Simulation summary

Crystal; Symmetry; System; Theory; Remark; Result; experiment
strontium copper tungstate; Fm-3m, #225; -; PBE; -; "near-Fermi-level density of states (DOS, window half-width ≈ 0.2 eV) 0.191 states/eV per atom; spin polarization near the Fermi level -96.28 %; maximum spin magnetic moment on a single atom 0.646 Bohr magnetons"; Sr2CuWO6 (I4/m): ordered moment 0.57 μB (for Cu, 3 K, high-flux neutron powder diffraction)
PdTiMoSe6; -; sheet, -1.2% biaxial strain in its plane; PBE; doubtful; near-Fermi-level density of states (DOS, window half-width ≈ 0.2 eV) 0.179 states/eV per atom; -
intermetallic NbNiAl2; I-4m2, #119; -1.5% biaxial strain parallel to (001); PBE; -; "near-Fermi-level density of states (DOS, window half-width ≈ 0.2 eV) 0.841 states/eV per atom; total energy per atom referenced to zero strain 4.351 meV per atom; ⟨σ∥⟩ (tension positive) -3.307 GPa"; -
intermetallic BaMn2Bi2; I4/mmm, #139; -; WC; not the ground state; "near-Fermi-level density of states (DOS, window half-width ≈ 0.2 eV) 0.938 states/eV per atom; spin polarization near the Fermi level -45.81 %; maximum spin magnetic moment on a single atom 3.548 Bohr magnetons"; ordered moment 3.83 μB (ThCr2Si2-type, single crystal, for Mn, 4 K, single-crystal neutron diffraction)
B2 nickel monosilicide; Pm-3m, #221; -; r²SCAN; -; "near-Fermi-level density of states (DOS, window half-width ≈ 0.2 eV) 0.280 states/eV per atom; mean Fermi speed 6.987 10⁵ m/s"; -
intermetallic Ti2Ru3RhAl2; P4/mmm, #123; -1% biaxial strain parallel to (001); PBE; -; "near-Fermi-level density of states (DOS, window half-width ≈ 0.2 eV) 0.337 states/eV per atom; total energy per atom referenced to zero strain 4.245 meV per atom; ⟨σ∥⟩ (tension positive) -4.303 GPa"; -
cubic Laves phase ZrMo2; -; -1.6% [110] uniaxial strain; r²SCAN; -; "near-Fermi-level density of states (DOS, window half-width ≈ 0.2 eV) 0.510 states/eV per atom; total energy per atom referenced to zero strain 2.744 meV per atom; longitudinal stress in uniaxial tension (+) or compression (−) -2.919 GPa"; -
PdCoGe4 (palladium cobalt germanide); R-3m, #166; at 10 gigapascals; LAK; -; near-Fermi-level density of states (DOS, window half-width ≈ 0.2 eV) 0.236 states/eV per atom; -
ordered W0.5Mo0.5; Ama2, #40; +2.4% [010] uniaxial strain; PBE; -; "near-Fermi-level density of states (DOS, window half-width ≈ 0.2 eV) 0.442 states/eV per atom; total energy per atom referenced to zero strain 7.100 meV per atom; longitudinal stress in uniaxial tension (+) or compression (−) 5.963 GPa"; -
PbSn; I-4m2; at 2 GPa; LDA; -; "near-Fermi-level density of states (DOS, window half-width ≈ 0.2 eV) 0.553 states/eV per atom; mean Fermi speed 11.94 10⁵ m/s"; -
MnP-type iridium monosilicide; -; under +2.25% shear between [100] and [010]; PBE; -; "near-Fermi-level density of states (DOS, window half-width ≈ 0.2 eV) 0.401 states/eV per atom; total energy per atom referenced to zero strain 2.158 meV per atom; shear stress 2.124 GPa"; -
ordered W1.5Mo0.5Ru; Amm2, #38; at 16 gigapascals; PBEsol; -; near-Fermi-level density of states (DOS, window half-width ≈ 0.2 eV) 0.787 states/eV per atom; -